formula; space group; system; theory; result; experiment
CrPtTe4; P2/m; -; DFT (PBE); "DOS near EF (about ±0.2 eV) 0.366 states/eV per atom; spin polarization ratio near the Fermi energy 12.92 %; maximum local spin moment 3.357 Bohr magnetons"; -
Sn3GeSi2N8; Pm; +2% uniaxial strain along [001], other dimensions held; SevenNet-0 (machine-learned potential); "strain-induced change in total energy 3.203 meV/atom; uniaxial stress (tension positive) 3.644 GPa"; -
TlGaTe2; I4/mcm; -4.5% uniaxial deformation along [001]; DFT (r2SCAN); "strain-induced change in total energy 12.80 meV/atom; uniaxial stress (tension positive) -2.818 GPa"; -
ZrPtSi4; Amm2; -; DFT (PBE); DOS near EF (about ±0.2 eV) 0.465 states/eV per atom; -
ordered Cd0.5Zn0.5S; Cm; [100], [010] shear strain component = +3.6%; GLLB-SC; calculated band gap 2.82 eV; -
NaLuBiI; P4/mmm; -; r²SCANh; calculated min. direct gap 0.606 eV; -
Li2OsFeN6; R-3; at 4 GPa; optB86b-vdW; net magnetization 0.02 μ_B/atom; -
Cd3Be3SSe5; P3m1; -; DFT (PBE); mean atomic volume 22.6 A^3/atom; -
Cs4TlF5; C2/m; -; SevenNet-l3i5 (machine-learned potential); mean atomic volume 27.5 A^3/atom; -
Sc2YInO6; R3; +1.5% biaxial strain parallel to (0001), zero out-of-plane strain; DFT (LDA); effective mass of electrons 0.52 m₀; -
HfPtSi2; Pmn21; -; RPBE; DOS near EF (about ±0.2 eV) 0.302 states/eV per atom; -
MgGeO3; C2/m; +1.5% uniaxial deformation along [100]; AM05; calculated band gap 2.70 eV; unstrained MgGeO3 (Pbca): optical gap = 5.68 eV (polycrystal, 295 K, diffuse reflectance)
Ga2In3YN6; Amm2; -; PET-OMAD-S (machine-learned potential); mean atomic volume 12.0 A^3/atom; -
Hg2SnS3; P-3m1; cell parameters taken from Cd2SnS3; DFT (PBEsol); "average nearest-neighbour interatomic distance 2.745 Å; mean Hg-site bond distance (CN = 6) 2.753 Å"; -
chloromagnesite (MgCl2); -; 4 GPa; MACE-MPA-0+D3(BJ) (machine-learned potential); lowest zone-centre optic mode frequency (negative when imaginary) 169.6 1/cm; -
Hf2PtNiGe2; P-4m2; -; DFT (PBE); mean atomic volume 18.2 A^3/atom; -